Computed values

When D019 Ti3In (P63/mmc) is calculated with DFT-r2SCAN, the formation energy per atom is -0.18 eV atom⁻¹. When CuAl₅S₈ thiospinel is calculated with a learned potential, quasi-harmonic to first order, on a structure that the potential relaxed and DFT didn't, the average linear thermal expansion coefficient at 300 K (machine-learning potential) is 8.0 10⁻⁶/K, the linear thermal expansivity α averaged over 300–1000 K with a machine-learned force field is 9.1 10⁻⁶/K, the Grüneisen parameter γ at 300 K (MLIP) is 1.20, the thermal pressure coefficient at 300 K from a machine-learning potential is 2.41 MPa/K, the linear thermal expansion coefficient along the a axis at 300 K from a machine-learning potential is 8.0 10⁻⁶/K and the linear thermal expansion coefficient along the b axis at 300 K from a machine-learned potential is 8.0 10⁻⁶/K. Experimentally, TbTiGe (P4/nmm) has an ordered moment of 9 μB (for Tb, 2 K, neutron powder diffraction). When HT-TbTiGe is calculated with DFT-r2SCAN (remark: 4f moments left out), the maximum local moment m_max is 1.02 μB, the saturation magnetic polarisation J_s is 0.35 T, the magnitude of the spin polarisation P at the Fermi energy is 34 % and the energy by which FM order is favored over the best competing order is 90 meV per magnetic atom. When Ca₂FeCoB₂ (P-4m2) is calculated with DFT-r2SCAN, the ρ is 3.41 g/cc, the energy above the convex hull of competing phases is 55 meV/atom, the energy of cohesion is 4.53 eV atom⁻¹ and the density of states at the Fermi level is 0.56 per eV per atom. We ran DFT-r2SCAN on InGa7N8 (Cm) and found that its ρ is 6.26 g/cc, its energy above the convex hull of competing phases is 30 meV/atom and its energy of cohesion is 4.34 eV atom⁻¹. We ran DFT-r2SCAN on CaTeO3 (P21) and found that its net spin moment is 0.00 μ_B/atom. We ran r2SCAN+rVV10 on SrCaMgP₂ (Cmc2₁) and found that its volume is 24.6 A^3/atom. We ran DFT-HSE06 on BaAgAs (P6₃/mmc) and found that its calculated smallest direct band-gap energy E_g,dir is 0.61 eV. We ran DFT-r2SCAN on aluminium oxyfluoride (Pnma) and found that its formation energy per atom is -3.52 eV atom⁻¹. We ran diffusion Monte Carlo on cohesion (with LDA's fixed nodes, against r2SCAN) on spinel magnesium thioaluminate and found that its diffusion Monte Carlo correction to the cohesive energy is -0.02 eV atom⁻¹. When HfV2O6 (C2/m) is calculated with PBEsol+DMFT at 600 K, paramagnetic, the maximum root-mean-square z component of the instantaneous local moment in DMFT is 1.58 μB, the maximum persistent local magnetic moment along one axis in the paramagnetic state (DMFT) is 1.00 μB and the PM-phase electronic gap within DMFT is 0.83 eV. We ran G0W0 from HSE06 on CuMnVO₄ (Cmcm) and found that its minimum spin-conserving direct band gap (HSE06+G0W0) is 2.60 eV, its splitting between majority- and minority-spin conduction band edges in HSE06-based G0W0 is 0.00 eV, its G0W0 quasiparticle band gap with an HSE06 starting point is 2.46 eV and its VBM exchange splitting ΔE_ex (G₀W₀/HSE06) is 0.00 eV. We ran r2SCAN+U on tetragonal Ca₃Mn₂Ge₃O₁₂ garnet and found that its calculated smallest direct band-gap energy E_g,dir is 1.36 eV. We ran r2SCAN+rVV10 on HgCd3Te4 (P-43m) and found that its formation energy per atom is -0.42 eV atom⁻¹. When filled skutterudite LaRu₄P₁₂ is calculated with DFT-r2SCAN, the shear modulus is 110 GPa and the elastic modulus (E) is 272 GPa. When ZrNbC₂ (R-3m) is calculated with DFT-r2SCAN, the ρ is 7.16 g/cc, the energy above the convex hull of competing phases is -4 meV/atom, the energy of cohesion is 7.68 eV atom⁻¹ and the density of states at the Fermi level is 0.31 per eV per atom.